LuCmO3 (space group #161) / DFT-r2SCAN / calculated energy gap 3.5 eV
MgAl2Te4 (space group P-42m) / an optimally tuned hybrid with spin-orbit coupling / calculated energy gap 2.7 eV
FeTe (space group #38) / DFT-r2SCAN / calculated energy gap 0.0 eV
LaInS2 (space group #166) / DD-r2SCANH with spin-orbit coupling / calculated energy gap 2.3 eV
Ca3WO6 (space group #167) / r2SCAN+U / calculated energy gap 3.7 eV; vs lab value: Ca3WO6 (P21/c): band gap = 3.6 eV (powder, diffuse reflectance)
SiH2Br2 (space group Fdd2) / r2SCAN+rVV10 / calculated energy gap 5.1 eV
tetragonal TiH2 / DFT-HSE06 / calculated energy gap 0.0 eV; vs lab value: TiH2 (phase not stated): band gap = 0 eV (a metal, no gap)
LaMnO4(OH)2 (space group #22) / DFT-r2SCAN / calculated energy gap 1.1 eV
CuScS2 (space group #156) / DD-r2SCANH with spin-orbit coupling / calculated energy gap 1.8 eV; vs lab value: band gap = 2.05 eV (powder, diffuse reflection spectroscopy)
Ir2Zn3 (space group R-3m) / DFT-r2SCAN / calculated energy gap 0.0 eV
Hf3As4P2S6 (space group C2/m) / r2SCAN+rVV10 / calculated energy gap 0.0 eV
CsSbF6 (space group Fm-3m) / DFT-HSE06 / calculated energy gap 8.2 eV
PbPdO2 (space group #74) / DFT-r2SCAN / calculated energy gap 0.0 eV
Ge3N4 (space group P-43m) / DFT-HSE06 / calculated energy gap 3.2 eV
Cu2CdSiSe4 (space group #82) / HSEsol / calculated energy gap 1.7 eV
LuPt2In (space group #225) / DFT-r2SCAN / calculated energy gap 0.0 eV
LiPaO3 (space group Pmmn) / DFT-r2SCAN / calculated energy gap 3.6 eV
NbMoI8 (space group #37) / r2SCAN+rVV10 / calculated energy gap 0.1 eV
BiTh3Se4Br (space group #6) / HSEsol / calculated energy gap 0.1 eV
K2P4S11 (space group #5) / DFT-HSE06 / calculated energy gap 3.4 eV
PbThI6 (space group #163) / DFT-HSE06 / calculated energy gap 2.9 eV
KLi2CuO2 (space group I4mm) / DFT-HSE06 / calculated energy gap 4.3 eV
Y2CdSe4 (space group #10) / HSEsol / calculated energy gap 2.0 eV
LuYO3 (space group #8) / DFT-HSE06 / calculated energy gap 5.5 eV
NaCuSe (space group P63/mmc) / DFT-HSE06 / calculated energy gap 1.2 eV
SrSiAs2 (space group #122) / DFT-HSE06 / calculated energy gap 1.4 eV
BaS3 (space group #113) / DFT-HSE06 / calculated energy gap 2.5 eV; vs lab value: BaS3 (P-421m): band gap = 2.51 eV (nanostructure, diffuse reflectance)
KPF6 (space group R-3) / DFT-HSE06 / calculated energy gap 9.7 eV
YAgTe2 (space group #227) / DFT-HSE06 / calculated energy gap 1.6 eV
Hg3S2Cl2 (space group #63) / DFT-HSE06 / calculated energy gap 3.0 eV; vs lab value: Hg3S2Cl2 (I213): band gap = 2.56 eV (indirect)
EuMgMo2N4 (space group P-3m1) / DFT-r2SCAN / calculated energy gap 0.0 eV
Ba2CaHgO4 (space group #123) / DFT-HSE06 / calculated energy gap 1.9 eV